Computed values

Within PBE, PdPtSbI (P3m1) (remark: doubtful: it relaxed to a cell whose proportions differ from the given one's by over 8%) is found to have a V/N of 23.0 A^3/atom.
Within PET-OMAD-S (machine-learned potential), InGa2AlSb4 (R3m) is found to have a V/N of 30.2 A^3/atom.
ZrSi$_{2}$O$_{6}$ (C222) (+1% uniaxial deformation along [100]) was studied in PBE, where its V/N equals 17.5 A^3/atom.
Measurements on NbN (P-6m2) find a volume of 10.44 Å³/atom (diffraction). Within r2SCAN, WC-type NbN (P-6m2) is found to have a V/N of 10.9 A^3/atom.
ordered SnSe$_{0.5}$S$_{1.5}$ (R-3m) was studied in r2SCAN, where its V/N equals 24.5 A^3/atom.
Within SevenNet-0 (machine-learned potential), GdZnTl (P6$_{3}$/mmc) (-0.8% (0001) biaxial strain) is found to have a V/N of 23.9 A^3/atom.
Within revPBE, TiTaMo2 (P4/mmm) is found to have a V/N of 16.6 A^3/atom.
Within LDA, Sr$_{2}$TiMnO$_{6}$ (Fm-3m) is found to have a V/N of 10.9 A^3/atom.